First-principles data

| Formula | Space group | System | Method | Result | expt. |
|---|---|---|---|---|---|
| rhombohedral Bi2Se3 | - | - | revPBE+D3(BJ) | cell volume per atom 27.4 Å³/atom | volume 28.38 Å³/atom (diffraction) |
| LaIn3 | Pm-3m, #221 | - | DFT (PBE) | cell volume per atom 27.6 Å³/atom | - |
| 6H-GeC | - | starting from P63mc structure 1 | r2SCAN+SOC | cell volume per atom 11.9 Å³/atom | - |
| HfO2 | P42/nmc, #137 | - | revPBE | calculated smallest direct gap 4.899 eV | HfO2 (monoclinic, P21/c): smallest direct gap 5.61 eV (powder, 300 K, diffuse reflectance) |